{"formula": "ZnZrTe3", "sg": "No. 12", "xc": "r2SCAN+rVV10", "average volume per atom [Å3/atom]": 30.6}
{"formula": "nitronium nitrate (N2O5)", "sg": "No. 194", "xc": "r2SCAN+rVV10", "average volume per atom [Å3/atom]": 11.3, "experiment": "volume 11.89 Å³/atom (diffraction)"}